At the r2SCAN level, MgSiO3 [C2/m] shows a volume of 10 A^3/atom. As measured, MgSiO3 (Pbca) has a volume of 10.39 Å³/atom (diffraction).
At the PBEsol level, Na2SnTeO6 [R3] shows a volume of 13 A^3/atom. As measured, Na2SnTeO6 (P21/c) has a volume of 11.35 Å³/atom (diffraction).
According to HSE06, MgAu2ZnGa [P3m1, trigonal] has a volume of 19 A^3/atom.
According to HSE06, ordered Ti0.75Zr0.25Ru [Pmmm, orthorhombic] has a volume of 15 A^3/atom.